Calculated properties

Within PBE0@PBE, the (111) surface plane of cubic CdF2 (12.7 Å thick film) is found to have a computed minimum direct band gap of 6.142 eV. When bulk CdF2 (Fm-3m) is measured, the smallest direct gap is 8.4 eV.
CsCl-type RuGa was studied in r2SCAN, where its unit-cell parameter a equals 3.000 Å. Experiment gives RuGa (Pm-3m) a = 3.01 Å (diffraction).
Within vdW-DF-cx, In_Hf in Hf2TiSe6 (space group C2/m, #12) (doped with 25% indium) is found to have a density of electronic states g(E) within roughly 0.4 eV on either side of the Fermi level of 0.252 states/eV per atom.
The (010) surface plane of Ge3Si2C (space group Cm, #8) (3.6 Å thick film) was studied in r2SCAN, where its electron affinity equals 4.2 eV.
Within rSCAN, Vac_Si^0 (next to 3 Mo, 5 Si, 1 Ta and 1 W) in TaWMoSi6 (space group Fmm2, #42) (cell size N_atoms = 27) (remark: doubtful: the average over energy may be far from the value at the Fermi level itself, and can even change the other way) is found to have a density of electronic states g(E) within roughly 0.4 eV on either side of the Fermi level of 0.326 states/eV per atom.
Within SevenNet-l3i5 (machine-learned potential), Ga3Al2P4As (space group R3m, #160) is found to have a cell volume per atom of 21 Å3/atom.
A two-dimensional (2D) nanosheet of 2H-TaS2 (3-layer stack) was studied in PBE+D3(BJ), where its density of electronic states g(E) within roughly 0.2 eV on either side of the Fermi level equals 0.744 states/eV per atom.
Within PBE, SnSi2Ge3 (space group Cm, #8) (remark: doubtful: it includes the strain energy of another functional's geometry) is found to have a formation energy per atom of 0.1 eV per atom.
Within PBE, the (110) surface of ZrSi2 (space group Fddd) (4.4 Å film) is found to have a density of electronic states g(E) within roughly 0.2 eV on either side of the Fermi level of 0.430 states/eV per atom.
Within rev-vdW-DF2, a two-dimensional (2D) nanosheet of SnO2 (space group P63mc, #186) (2-layer stack) is found to have an electron effective mass m* of 0.30 m0.
Within RPBE, Si_Ge^0 (site 6 of 6) in Ge3Si (space group P3m1, #156) (32-site supercell, μ_Si at the Si-rich limit) (remark: doubtful: it includes the strain energy of another functional's geometry) is found to have an E_form of 0.0 eV.
A two-dimensional (2D) nanosheet of Sn3GeSSe7 (space group Pm, #6) (2-layer stack) was studied in PBE+D3(BJ) (remark: doubtful), where its IP equals 5.9 eV.
L10 NiCu (space group P4/mmm, #123) was studied in PBEsol (remark: doubtful), where its density of electronic states g(E) within roughly 0.4 eV on either side of the Fermi level equals 1.122 states/eV per atom.
NaLi7B4O10 (space group P1) was studied in MACE-MPA-0 (machine-learned potential), where its cell volume per atom equals 10 Å3/atom.
Within PET-OMAD-S (machine-learned potential), MgCdZnTe3 (space group P63mc, #186) (remark: without LO-TO splitting) is found to have an ω_max(Γ) of 275 cm-1.
Ag_Au^0 in AgAuF4 (space group I4/mcm, #140) (cell size N_atoms = 24) was studied in HSE06@PBE (remark: doubtful), where its computed maximum bandgap in the neighbourhood of the Fermi energy equals 1.579 eV.
Within WC, perovskite BaSnO3 is found to have a computed band gap of 0.7 eV. When BaSnO3 (Pm-3m) is measured, the band gap is 2.95 eV (cubic perovskite, single crystal, optical transmission).
Within r2SCAN, Ni_Si^0 (next to 2 Co and 2 Ni) in Co3NiSi8 (space group Cmmm, #65) (24-atom host supercell, chemical potentials taken from the elemental phases) is found to have an E_form of 1.3 eV.
Within PBE, Mo_W in Ti3WCN (space group Imm2, #44) (doped with 20% molybdenum) is found to have a unit-cell parameter a of 4.146 Å, a lattice parameter b of 4.279 Å, a lattice parameter c of 8.716 Å, an avg. dopant–NN distance (3 neighbors) of 2.072 Å and a change in cell volume per atom of 0.017 %.
Within RPBE, the (11-20) surface of Sn2CGe (space group R3m) (6.0 Å film) (remark: doubtful: it includes the strain energy of another functional's geometry) is found to have a surface energy γ of 0.2 J m-2.
Within r²SCAN+rVV10, Se_I in SbSI (space group Pnma, #62) (substitution level 1/8) is found to have a computed maximum bandgap in the neighbourhood of the Fermi energy of 1.436 eV and a computed electronic gap between occupied and empty levels of 0.000 eV. In experiments on undoped SbSI (Pnma), the band gap is 1.88 eV.
The (100) surface plane of ZrCuSi2 (space group P4/nmm, #129) (5.5 Å thick film) was studied in r2SCAN (remark: doubtful: it includes the strain energy of another functional's geometry), where its surface energy γ equals 2.0 J m-2.
Within revPBE, a (001) thin film of AuO2 (about 7 Å thick, with silver in place of the outermost gold) is found to have a density of electronic states g(E) within roughly 0.2 eV on either side of the Fermi level of 1.643 states/eV per atom.
Cd_Zn in K4ZnAs2 (space group R-3m, #166) (substitution level 1/4) was studied in PBE0, where its computed maximum bandgap in the neighbourhood of the Fermi energy equals 2.184 eV and its computed electronic gap between occupied and empty levels equals 2.184 eV.